Calculated properties

crystal	space group	system	method	calculated band gap [eV]	measured
ZrSnO4	Cmmm	-	HSE	3.96	-
tetragonal Ti5In	No. 123	-	N12	0.00	-
tetragonal PtAu	No. 129	-	HSE	0.00	Au0.5Pt0.5 (alloy): band gap 0 eV (metallic, no gap)
trigonal Ti2ZrS5Se	No. 156	-	rVV10	0.00	-
tetragonal silver indium ditelluride	No. 121	(110) plane strained biaxially by -1%	HSE	1.69	unstrained AgInTe2 (I-42d): band gap 0.96 eV
rhombohedral In2GaAl2Sb5	No. 160	pressure: 1 GPa	HSE12	0.89	-
monoclinic Al4Sb3As	No. 4	-	HSE03	0.29	-
tetragonal zinc carbodiimide	No. 122	pressure: 4 GPa	HSE	5.00	ZnCN2 (I-42d) at ambient pressure: band gap 4.32 eV (indirect gap)
tetragonal Al2S2Te	No. 109	-	r2SCAN0	4.52	-
cubic ScPdCdZn	No. 216	with the lattice vectors of ScPdAuZn	HSE03+SOC	0.00	-
ZnO2	Pa-3	-0.5% biaxial strain in the (110) plane	QSGW	6.12	ZnO2 (Pa-3): band gap 4.5 eV (nanostructure, optical measurement)
orthorhombic Al2PSbO8	No. 65	-	HSE	4.15	-